Computed values

At the HSE06 level, SiP2O7 [P6_3/m, hexagonal] shows a cell volume per atom of 11.7 Å3/atom. In experiments on SiP2O7 (P21/c), the volume is 11.01 Å³/atom (diffraction).